B2 ZnAg was studied in GGA-PBEsol, where its density of states within about 0.2 eV of the Fermi level equals 0.243 states/eV per atom, its mean Fermi velocity equals 14.66 10⁵ m/s, its shear modulus (Hill average) equals 26.95 GPa, its Young's modulus (Hill average) equals 74.96 GPa, its elastic constant C11 equals 121.2 GPa and its elastic constant C12 equals 110.7 GPa. As measured, it has a C11 of 101.9 GPa (ultrasonic pulse-echo data of Matsuo 1980).
spinel magnesium gallate (ε_biax = +2% in the (001) plane, all other strains zero) was studied in HSE06@PBE, where its theoretical band gap equals 4.33 eV.
Within GGA-PBE, BaPbSO6 (space group F-43m) (remark: without LO-TO splitting) is found to have a top optical phonon of 723 cm⁻¹.
InTe (indium monotelluride) (space group C2/m) was studied in SevenNet-0+D3(BJ) (machine-learned potential) (remark: doubtful: it relaxed to a cell whose proportions differ from the given one's by over 8%), where its lowest optical phonon at the zone centre (negative if imaginary) equals 23.56 cm⁻¹.
HfN (hafnium mononitride) (space group P63/mmc) (uniaxial [0001] strain of +1.2%) was studied in MACE-MPA-0 (machine-learned potential), where its energy relative to the unstrained cell equals 2.338 meV/atom and its uniaxial stress, positive in tension equals 5.312 GPa.
Within GGA-PBEsol, Cd2SSe (space group R3m) (remark: doubtful) is found to have a mean electronic relative permittivity of 7.445 and a long-wavelength refractive index (mean over directions) of 2.729. Measurements on Cd2SSe (alloy, P63mc) find a refractive index of 2.35 (film, transmission).
Within GGA-PBEsol, BiVO4 (space group P4/nbm) (-1% biaxial strain in the (001) plane) is found to have a strain normal to the (001) plane of 0.990 %.
A two-dimensional structure of NbZrS2Te2 (biaxial strain ε∥ = -2.4%) was studied in r2SCAN+rVV10, where its density of states within about 0.2 eV of the Fermi level equals 0.562 states/eV per atom.
Within PET-OMat-S+D3(BJ) (machine-learned potential), MgZn3O4 (space group P3m1) (-2% biaxial strain in the (0001) plane) is found to have a volume of 11.8 Å³ per atom.
Within GGA-PBE, filled skutterudite LaRu4P12 (under biaxial strain of -1% in the (001) plane) is found to have a density of states within about 0.4 eV of the Fermi level of 0.180 states/eV per atom, an energy relative to the unstrained cell of 3.241 meV/atom and a mean in-plane stress, positive in tension of -3.368 GPa.
ScGa2AlO6 (space group R3) was studied in GGA-PBEsol, where its theoretical smallest direct gap equals 4.033 eV.
Within GGA-PBEsol, Hf2ZrNbO8 (space group Pmm2) is found to have a volume of 10.8 Å³ per atom.